DFT results

Within HSE06, PbK2GeBr6 (R3, no. 146) is found to have an average volume per atom of 37.6 Å^3/atom.
Within HSE06, Ag3Pd2 (R-3m, no. 166) is found to have an average volume per atom of 16.4 Å^3/atom.
Ba3Sr3As2PBr3 (Cm) was studied in r2SCAN, where its frequency of the highest optical mode at Γ in the computed cell equals 218.9 1/cm and its alloy formation enthalpy from the R3m parent compounds BaSrPBr and BaSrAsBr equals 0.523 meV atom⁻¹.
Within r2SCAN, AlLuO3 (P2_1/m, no. 11) is found to have a min. optical phonon freq. at Γ (imag. as negative) of 127.2 1/cm, a mean high-frequency relative permittivity of 3.196 and a static refractive index n(0) averaged over directions of 1.788. In the lab, AlLuO3 (Pnma) shows a refractive index of 1.94 (single crystal, at 365 nm, Ce-activated).
Within r2SCAN, LaPdCu2 (R3m) is found to have an electronic density of states near the Fermi level (within about 0.2 eV) of 0.476 states/eV per atom and a Fermi-surface average of vF of 4.436 10⁵ m/s.
Within PBEsol, AuKRbP (Ama2, no. 40) is found to have a heat of formation of -0.46 eV atom⁻¹.
Within PBEsol, VW (Pm-3m) is found to have an electron-phonon coupling constant λ of 0.417 and a mean free path le of conduction electrons at 300 K of 10.67 nm.
Within PBEsol, Pt2CuLi (Pmmm) is found to have an average volume per atom of 13.3 Å^3/atom.
Within PET-OMAD-S (machine-learned potential), ZnPd2Au (I4/mmm, no. 139) is found to have a B0 of 168 GPa.
Within revM11, CdSr2Sb2 (Cmc2_1, no. 36) ([001] axis strained by +1%, remaining dimensions unchanged) is found to have a theoretical direct gap Eg,dir of 5.090 eV.
Hf2ZrTiS8 (Pm) was studied in PET-OMAD-S+D3(BJ) (machine-learned potential), where its B0 equals 47 GPa.
Within r2SCAN, PtLi2O3 (C2/m, no. 12) (at p = 15 GPa) is found to have an average volume per atom of 8.4 Å^3/atom.
ZnTe (P6_422, no. 181) was studied in BEEF-vdW, where its min. optical phonon freq. at Γ (imag. as negative) equals -29.83 1/cm.
Within HSE06, chalcopyrite ZnGeN2 is found to have a theoretical band gap Eg of 3.01 eV. In experiments on ZnGeN2 (beta-NaFeO2-type orthorhombic, Pna21), the band gap is 3.4 eV (powder, UV-vis diffuse reflectance).
Within HSE06, CuPt-type AlInP2 (-3% (0001) biaxial strain) is found to have a theoretical band gap Eg of 1.69 eV. Experimentally, Al0.5In0.5P (alloy, F-43m) has a smallest direct gap of 2.69 eV (film, 5 K).
Within HSE06, TiPbSe3 (P-1, no. 2) (remark: doubtful) is found to have a theoretical band gap Eg of 0.31 eV.